defect chalcopyrite CdGa2Te4, (100) biaxial strain, ε = -1%
functional: HSE06@PBE
calculated smallest direct gap: 1.854 eV

orthorhombic LiAlS2 (Pmmm, #47)
functional: HSE06@PBE
calculated smallest direct gap: 1.531 eV

MgInAlO4 (R3m), at 6 GPa
functional: GGA-PBEsol
calculated smallest direct gap: 3.005 eV

Cs2Sn2Cl3Br3 (P-4m2), +3.6% uniaxial strain along [100], other dimensions held
functional: LAK
calculated smallest direct gap: 1.256 eV
expt.: unstrained CsSnCl1.5Br1.5 (alloy, Pm-3m): band gap 2.26 eV (diffuse reflectance)

tetragonal BaSnZr2O6 (P4/mmm, #123)
functional: GGA-PBE
calculated smallest direct gap: 3.120 eV

K2BiNbO6 (Fm-3m)
functional: HSE06@PBE
calculated smallest direct gap: 2.199 eV

trigonal BaAlSiH (P3m1, #156), (0001) biaxial strain, ε = -0.5%
functional: HSE06@PBE
calculated smallest direct gap: 1.569 eV

monoclinic BiSc2GaN4 (C2/m, #12), in the YSc2GaN4 lattice
functional: GGA-PBE
calculated smallest direct gap: 1.526 eV

wurtzite AlN (P6_3mc, #186), under 3 GPa pressure
functional: GW (G₀W₀@PBEsol)
calculated smallest direct gap: 5.749 eV
expt.: AlN (wurtzite, P63mc) at ambient pressure: band gap 6.23 eV

ordered WS1.5Se0.5, 2D form, both in-plane lattice constants changed by +0.75%
functional: HSE
calculated smallest direct gap: 2.334 eV

ScAl3N4 (P3m1)
functional: PBE0
calculated smallest direct gap: 5.103 eV

orthorhombic ordered Hg0.25Zn0.75Te (Amm2, #38)
functional: HSE06@PBE
calculated smallest direct gap: 1.435 eV

WO2 (R3m)
functional: PBE0@PBE
calculated smallest direct gap: 2.879 eV

tetragonal GeO2
functional: PBE0@PBE
calculated smallest direct gap: 4.179 eV
expt.: band gap 4.68 eV (rutile)

monoclinic ordered AlSe0.5S0.5 (P2_1/m, #11)
functional: GW (G₀W₀@PBE)
calculated smallest direct gap: 2.712 eV

c-Si
functional: DFT-LDA
calculated smallest direct gap: 2.617 eV
expt.: smallest direct gap 3.4 eV (diamond, approximate)

AlB3N2As2 (Pmm2), at 2 GPa
functional: rev-vdW-DF2
calculated smallest direct gap: 0.784 eV

cubic perovskite KMgF3
functional: HSE06@PBE
calculated smallest direct gap: 9.433 eV

hexagonal NaGeN (P6_3mc, #186)
functional: GGA-PBE
calculated smallest direct gap: 1.799 eV

rhombohedral LiBiTi2O6 (R3, #146), (0001) biaxial strain, ε∥ = +2%, ε⊥ = 0
functional: HSE
calculated smallest direct gap: 4.222 eV

CdZn3S4 (P3m1), on the lattice of MgZn3S4
functional: HSE06@PBE
calculated smallest direct gap: 2.785 eV
expt.: Cd0.25Zn0.75S (alloy, P63mc): band gap 3.2 eV (film, optical absorption)

cubic Rb2KInF6 (Fm-3m, #225), (001) biaxial strain, ε = +3.6%
functional: HSE06@PBE
calculated smallest direct gap: 7.538 eV

chalcopyrite BeSiN2 (I-42d)
functional: PBE0@PBE
calculated smallest direct gap: 5.501 eV

tetragonal Pb3SnTi2O9 (P4/mmm, #123)
functional: PBE0
calculated smallest direct gap: 3.669 eV

TlBiS2 (R-3m), -1.2% uniaxial strain along [11-20]
functional: GGA-PBE
calculated smallest direct gap: 0.286 eV
expt.: unstrained TlBiS2 (R-3m): band gap 0.4 eV

monoclinic ordered In0.5Al0.5Sb (Cm, #8)
functional: HSE06@PBE
calculated smallest direct gap: 1.126 eV

trigonal PbZn2S2Se (P3m1, #156), in the HgZn2S2Se lattice
functional: GGA-PBE
calculated smallest direct gap: 1.150 eV

monoclinic ordered Mg0.5Zn0.5H2O2 (P2/m, #10), (100) biaxial strain, ε = +2.4%
functional: HSE06@PBE
calculated smallest direct gap: 4.996 eV

tetragonal CaH2GeO4 (I-42d, #122), under 6 GPa pressure
functional: DFT-LDA
calculated smallest direct gap: 4.527 eV

zinc-blende ZnO
functional: GW (G₀W₀@PBE)
calculated smallest direct gap: 1.672 eV
expt.: band gap 3.27 eV (zinc blende)

zinc-blende GaAs (F-43m, #216), +2% axial strain along [111] at fixed cross-section
functional: GGA-PBEsol
calculated smallest direct gap: 0.228 eV
expt.: unstrained GaAs (sphalerite, F-43m): band gap 1.43 eV (at Γ)

cubic ordered Rb0.5K0.5CaF3 (Fm-3m, #225), uniaxial strain ε = +3% along [001]
functional: HSE06@PBE
calculated smallest direct gap: 8.438 eV